DFT results

compound & symmetry & system & expt. & functional & remark & volume [Å³ per atom] \\
\hline
TiMnCoSn & F-43m & +3% biaxial strain in the (001) plane & - & r2SCAN & - & 14 \\
Al2CuRh & #123 & - & - & HSE06 & - & 13 \\
CsKPdCl4 & Pmmm & - & - & BEEF-vdW & - & 36 \\
ordered Ge0.4Sn0.6 & #160 & +4.5% biaxial strain in the (0001) plane & - & GFN1-xTB (tight binding) & - & 31 \\
GaZnSc2 & #225 & - & - & PET-OMat-S (machine-learned potential) & - & 19 \\
KFr2IBr2 & #12 & - & - & PET-MAD-S 1.6 (machine-learned potential) & - & 49 \\
Sn2SSe2Te & P3m1 & - & - & rev-vdW-DF2 & - & 27 \\
La2Y2TeSe3At4 & Cm & - & - & r²SCAN+D3(BJ)-ATM & - & 38 \\
Al3Zr6CN2 & #12 & - & - & PBEsol & - & 16 \\
Pb2HgBr4 & #12 & - & - & PET-OMAD-S (machine-learned potential) & - & 38 \\
Sn2ZrSe6 & R-3 & - & - & rVV10 & - & 27 \\
TaS2 & #166 & - & TaS2 (Fmm2): volume 35.06 Å³/atom (diffraction) & r²SCAN+D3(BJ) & - & 20 \\
RhHfP & #216 & - & - & PBEsol & - & 17 \\
Ag3PtTa2 & #166 & - & - & r²SCAN+SOC & - & 17 \\
As2O3 & R3m & - & As2O3 (P21/c): volume 16.34 Å³/atom (298 K, diffraction) & rev-vdW-DF2 & doubtful: it relaxed to a cell whose proportions differ from the given one's by over 8% & 18 \\
InV2 & #139 & -1% biaxial strain in the (001) plane & - & r²SCAN+SOC & - & 16 \\
Zn2PdLa & #160 & - & - & optB88-vdW & - & 21 \\
Al3P2As & #119 & +1% biaxial strain in the (001) plane & - & GFN1-xTB (tight binding) & - & 22 \\
ZrTiGe2O8 & Immm & at 2.5 GPa & - & HSE06 & - & 10 \\
Al5N2AsSb2 & #160 & - & - & HISS & doubtful: it relaxed to a cell whose proportions differ from the given one's by over 8% & 19 \\
Ag5Rb & #191 & - & - & BEEF-vdW & - & 25 \\
InYO3 & #62 & +1.5% biaxial strain in the (001) plane & unstrained InYO3 (P63cm): volume 13.86 Å³/atom (diffraction) & HSE06 & - & 13 \\
ScHfSn & P4/nmm & - & - & HSE06 & - & 23 \\
CsRb2AuF4 & Imm2 & - & - & PBEsol & - & 22 \\
Hf3As4 & #220 & - & - & PET-OMAD-S (machine-learned potential) & - & 19 \\
Mo5Ru & P4/mmm & - & - & PBEsol & - & 15 \\
Zn2AuYGe & #107 & - & - & r2SCAN & - & 19 \\
Zn2Ag2Eu & #139 & - & - & PBEsol & - & 20 \\
Cs3Br2Cl & Cmcm & - & - & mBEEF & - & 48 \\
AlGa2N2As & #156 & - & - & r2SCAN & - & 14 \\
MgY3 & #221 & - & - & r2SCAN & - & 31 \\
Mg2CdO3 & P-3m1 & at 4 GPa & - & vdW-DF3-opt1 & - & 10 \\